Computed values

compound, symmetry, case, theory, remark, result, measured
Ga5AlSe6, -, "two-dimensional structure, strained -1.5% along both in-plane axes", DFT (PBE), -, strain-induced change in total energy 4.460 meV atom⁻¹; average in-plane stress (tensile positive) -1.400 N/m, -
SnSi5Ge6, P-4m2, +1.12% shear strain between [110] and [001], DFT (PBE), -, mean nearest-neighbour (NN) spacing 2.452 Å; distance from tin to the closest atom in its first coordination shell 2.607 Å; d_max from Sn to its first coordination shell 2.617 Å, -
Al2TiHf3C2, "P-3m1, No. 164", under biaxial strain of +1.5% in the (0001) plane, r2SCAN meta-GGA, -, N(E) within ~0.4 eV of E_F 0.305 states/eV per atom; avg. in-plane stress (+ = tension) 4.934 GPa, -
InMo3Se3, "P63/m, No. 176", -3% strain applied along the [11-20] axis, PET-OMat-S (machine-learned potential), -, volume per atom 22.6 A^3/atom, -
NbC, P-6m2, -, DFT (PBE), -, volume per atom 11.6 A^3/atom, NbC (Fm-3m): volume = 11.16 Å³/atom (diffraction)
B6N5Sb, "R32, No. 155", -, rVV10, -, volume per atom 11.8 A^3/atom, -
NbTaSeTe3, P3m1, -, r2SCAN meta-GGA, -, calculated E_g 0.00 eV, -
copper(I) tetrathiophosphate, "Pmn21, No. 31", -, PET-OMAD-S (machine-learned potential), -, formation energy per atom -0.33 eV/atom, -
ZrCoBi, F-43m, -, PET-OMat-S (machine-learned potential), -, formation energy per atom -0.42 eV/atom, -
Pb5S2Se2Te, R-3m, -, PW91, -, calculated minimum direct energy gap 0.431 eV, -
AlGa2YN4, "P2/m, No. 10", -, PET-OMAD-S (machine-learned potential), -, frequency of the lowest Γ-point optical mode (negative values denote imaginary frequencies) -36.65 cm-1, -
Ta2NaKS6, "P4/mmm, No. 123", at 2 GPa, DFT (PBE), doubtful, N(E) within ~0.2 eV of E_F 0.301 states/eV per atom, -
Li2Pd3SO8, R-3m, -, DFT-LDA, doubtful: it includes the strain energy of another functional's geometry, formation energy per atom -1.15 eV/atom, -
L10 TiGa, P4/mmm, "+2.4% uniaxial strain along [001], other dimensions held", MACE-MPA-0 (machine-learned potential), without LO-TO splitting, highest phonon wavenumber at q = 0 (without LO–TO splitting) 222 cm-1, -
LuYOsMg, F-43m, -, PBEsol+SOC, -, N(E) within ~0.2 eV of E_F 0.603 states/eV per atom; Fermi velocity averaged over the Fermi surface 4.295 10⁵ m/s, -
cadmium iron oxide, "I41/amd, No. 141", -, HSE06 hybrid DFT, -, calculated E_g 2.93 eV, CdFe2O4 (Fd-3m): band gap = 2.3 eV (n-type electrode)
GeSi7, "P-43m, No. 215", under biaxial strain of -1.5% in the (001) plane, Tersoff (force field), -, volume per atom 20.0 A^3/atom, -
Cu3Au-type PtNi3, -, -, PET-OMat-S (machine-learned potential), -, frequency of the lowest Γ-point optical mode (negative values denote imaginary frequencies) 152.8 cm-1, -
InScN2, "Pm, No. 6", -, DFT (PBEsol), -, volume per atom 11.9 A^3/atom, -
NbTaSe5, "I4mm, No. 107", -, DFT-LDA, -, N(E) within ~0.2 eV of E_F 0.532 states/eV per atom, -
SnSi3C2Ge2, "Cm, No. 8", -2% strain applied along the [001] axis, DFT (PBEsol), -, volume per atom 16.4 A^3/atom, -
B2NP, "R3m, No. 160", -, LAK, doubtful: it includes the strain energy of another functional's geometry, formation energy per atom -0.29 eV/atom, -
MnMgS2, "P-4m2, No. 115", -, AM05+U, -, calculated E_g 3.17 eV, -
BeLiP, "P4/nmm, No. 129", same cell size and shape as LiBeAs, WC, doubtful, G_H 34.81 GPa; VRH Young's modulus 81.73 GPa; C11 124.4 GPa; C12 4.92 GPa; C13 11.21 GPa; C33 78.97 GPa, -